In experiments on undoped Ga2PAs (alloy, F-43m), the band gap is 2.0 eV (300 K). When a neutral H interstitial in CuAu-ordered Ga2PAs [P-4m2] (32-atom cell) is calculated with PBE, the theoretical largest spacing between adjacent energy levels near the Fermi level is 0.805 eV and the theoretical occupied-unoccupied gap is 0.000 eV.
When neutral antisite Sb on the Se sublattice (next to 3 Sb) in a sheet of BiSbSe3 (under +1.5% of biaxial strain in its plane, 35-atom cell) is calculated with HSE06, the theoretical largest spacing between adjacent energy levels near the Fermi level is 0.635 eV, the theoretical occupied-unoccupied gap is 0.174 eV and the maximum spin magnetic moment on a single atom is 0.115 Bohr magnetons.
When B incorporated on the Si sublattice (site 10 of 11) in ordered Ge0.0625Si0.9375 [Amm2] (1 in 30) is calculated with LDA, the theoretical largest spacing between adjacent energy levels near the Fermi level is 0.439 eV and the theoretical occupied-unoccupied gap is 0.000 eV.
When neutral antisite Se on the S sublattice (site 2 of 3) in Zn5S3SeTe [Imm2] (30-atom cell) is calculated with r2SCAN, the theoretical largest spacing between adjacent energy levels near the Fermi level is 1.679 eV and the theoretical occupied-unoccupied gap is 1.679 eV.
When neutral interstitial Li in MgPbSeTe [R3m] (28-atom cell) is calculated with LDA, the theoretical largest spacing between adjacent energy levels near the Fermi level is 0.412 eV and the theoretical occupied-unoccupied gap is 0.000 eV.
We ran PBEsol on Ag incorporated on the Si sublattice (site 2 of 2) in ordered Ge0.25Si0.75O2 [C2] (1 in 6) and found that its theoretical largest spacing between adjacent energy levels near the Fermi level is 1.961 eV and its theoretical occupied-unoccupied gap is 0.000 eV.
Experimentally, Cd0.5Zn0.5S0.5Se0.5 (wurtzite, P63mc) has a band gap of 2.45 eV (film, 300 K, optical transmission). When the neutral Se vacancy (next to 4 Zn) in CdZnSSe [P3m1] (36-atom cell) is calculated with LDA, the theoretical largest spacing between adjacent energy levels near the Fermi level is 0.696 eV and the theoretical occupied-unoccupied gap is 0.696 eV.
We ran HSEsol on Cl incorporated on the O sublattice (site 1 of 2) in scandium bismuth iron oxide ScBi2FeO6 [R3] (16.7% Cl) (remark: not the ground state; doubtful) and found that its theoretical largest spacing between adjacent energy levels near the Fermi level is 1.972 eV.
As measured, undoped Na2PdC2 (P-3m1) has a smallest direct gap of 2.09 eV (powder, diffuse reflectance). When Ca incorporated on the Na sublattice in sodium palladium carbide Na2PdC2 [P-3m1] (under -1.2% of biaxial strain in the (0001) plane (on the ordered crystal's own axes), 1 in 12) is calculated with PBE, the theoretical largest spacing between adjacent energy levels near the Fermi level is 0.867 eV and the theoretical occupied-unoccupied gap is 0.000 eV.
When undoped Al2O3 (θ, C2/m) is measured, the band gap is 7.4 eV. When the neutral O vacancy (site 3 of 3) in theta-Al2O3 [C2/m] (30-atom cell) is calculated with mBJ, the theoretical largest spacing between adjacent energy levels near the Fermi level is 4.955 eV and the theoretical occupied-unoccupied gap is 4.955 eV.
We ran PBE on S incorporated on the N sublattice (site 1 of 4) in scandium indium nitride Sc5InN6 [P2/m] (1 in 12) and found that its theoretical largest spacing between adjacent energy levels near the Fermi level is 0.602 eV and its theoretical occupied-unoccupied gap is 0.000 eV.
When the sodium sulfide NaS [P31m] is calculated with HSE06@PBE, the theoretical largest spacing between adjacent energy levels near the Fermi level is 1.913 eV and the theoretical occupied-unoccupied gap is 1.913 eV.
When Se incorporated on the S sublattice (next to 3 Hf) in ordered Hf0.5Zr0.5S2 [P-3m1] (1 in 16) is calculated with HSE06@PBE, the theoretical largest spacing between adjacent energy levels near the Fermi level is 1.804 eV and the theoretical occupied-unoccupied gap is 1.804 eV.
Experimentally, Mg0.25Zn0.75O (alloy, wurtzite, P63mc) has a band gap of 3.8 eV (film, 300 K, optical absorption). When Li incorporated on the Zn sublattice in ordered Mg0.25Zn0.75O [Pm-3m] (1 in 12) is calculated with PBE, the theoretical largest spacing between adjacent energy levels near the Fermi level is 1.430 eV and the theoretical occupied-unoccupied gap is 0.000 eV.
When InGa3Al2P6 [P3m1] is calculated with r2SCAN, the theoretical largest spacing between adjacent energy levels near the Fermi level is 1.347 eV and the theoretical occupied-unoccupied gap is 1.347 eV.
As measured, SiC (P63mc) has a band gap of 3.2 eV (2H). When wurtzite SiC is calculated with PBE, the theoretical largest spacing between adjacent energy levels near the Fermi level is 2.429 eV and the theoretical occupied-unoccupied gap is 2.429 eV.
When VBrCl [Cm] is calculated with PBE0, the theoretical largest spacing between adjacent energy levels near the Fermi level is 4.741 eV, the theoretical occupied-unoccupied gap is 4.741 eV and the maximum spin magnetic moment on a single atom is 2.461 Bohr magnetons.
We ran LDA on Br substituting for Se (site 2 of 3) in InGa3TeSe3 [P3m1] (1 in 12) and found that its theoretical largest spacing between adjacent energy levels near the Fermi level is 0.208 eV and its theoretical occupied-unoccupied gap is 0.000 eV.
In experiments on undoped Sr2CaTeO6 (monoclinic double perovskite, P21/c), the band gap is 3.75 eV (ceramic, UV-vis diffuse reflectance). When N incorporated on the O sublattice (site 3 of 3) in double perovskite Sr2CaTeO6 (4.17% N) is calculated with PBEsol, the theoretical largest spacing between adjacent energy levels near the Fermi level is 2.284 eV and the theoretical occupied-unoccupied gap is 0.438 eV.
We ran HSE06@PBE on neutral antisite Se on the S sublattice in InGa3Se3S [P3m1] (32-atom cell) and found that its theoretical largest spacing between adjacent energy levels near the Fermi level is 1.409 eV and its theoretical occupied-unoccupied gap is 1.409 eV.
We ran HSE06@PBE on neutral interstitial O in ordered MgS0.5Se0.5 [R3m] (32-atom cell) and found that its theoretical largest spacing between adjacent energy levels near the Fermi level is 3.351 eV and its theoretical occupied-unoccupied gap is 3.351 eV.
When the neutral N vacancy (site 1 of 3) in Al2B3N5 [C2] (30-atom cell) is calculated with PBE0@PBE, the theoretical largest spacing between adjacent energy levels near the Fermi level is 1.871 eV, the theoretical occupied-unoccupied gap is 1.715 eV, the net magnetic moment of the simulation cell (spin only) is 1 Bohr magnetons and the maximum spin magnetic moment on a single atom is 0.072 Bohr magnetons.
When Al3Sb2As [P3m1] is calculated with PBE, the theoretical largest spacing between adjacent energy levels near the Fermi level is 0.389 eV and the theoretical occupied-unoccupied gap is 0.389 eV.
When N substituting for O (site 3 of 3) in HfSn3O8 [C2/m] (1 in 16) is calculated with HSE06@PBE (remark: doubtful), the theoretical largest spacing between adjacent energy levels near the Fermi level is 3.090 eV.
We ran rev-vdW-DF2 on the neutral Zn vacancy (site 1 of 3) in zinc cadmium tin oxide Zn3CdSn2O8 [Pm] (28-atom cell) and found that its theoretical largest spacing between adjacent energy levels near the Fermi level is 1.215 eV and its theoretical occupied-unoccupied gap is 0.000 eV.
When Br incorporated on the Cl sublattice in matlockite-type BaFCl [P4/nmm] (1 in 8) is calculated with PBE, the theoretical largest spacing between adjacent energy levels near the Fermi level is 5.279 eV and the theoretical occupied-unoccupied gap is 5.279 eV.
When TiSiC2 [Cm] is calculated with HSE03, the theoretical largest spacing between adjacent energy levels near the Fermi level is 1.413 eV and the theoretical occupied-unoccupied gap is 1.413 eV.
We ran HSE06 on the zinc cobalt sulfide ZnCo2S4 [I41/amd] and found that its theoretical largest spacing between adjacent energy levels near the Fermi level is 1.684 eV and its theoretical occupied-unoccupied gap is 1.684 eV.
We ran optB88-vdW on P incorporated on the Te sublattice in SnGeSeTe [R3m] (1 in 7) (remark: doubtful: it relaxed to a cell whose proportions differ from the given one's by over 8%) and found that its theoretical largest spacing between adjacent energy levels near the Fermi level is 0.578 eV and its theoretical occupied-unoccupied gap is 0.000 eV.
We ran PBEsol on B2SbAs [R3m] and found that its theoretical largest spacing between adjacent energy levels near the Fermi level is 0.553 eV and its theoretical occupied-unoccupied gap is 0.553 eV.
We ran HSE06@PBE on the neutral O vacancy (site 8 of 10) in ordered Ta1.5Nb0.5O5 [Pm] (28-atom cell) and found that its theoretical largest spacing between adjacent energy levels near the Fermi level is 2.592 eV and its theoretical occupied-unoccupied gap is 1.182 eV.
We ran HSE06 on a neutral S-on-Be antisite in BeZnS2 [P3m1] (under -3% of biaxial strain in the (0001) plane, 36-atom cell) and found that its theoretical largest spacing between adjacent energy levels near the Fermi level is 1.902 eV and its theoretical occupied-unoccupied gap is 1.902 eV.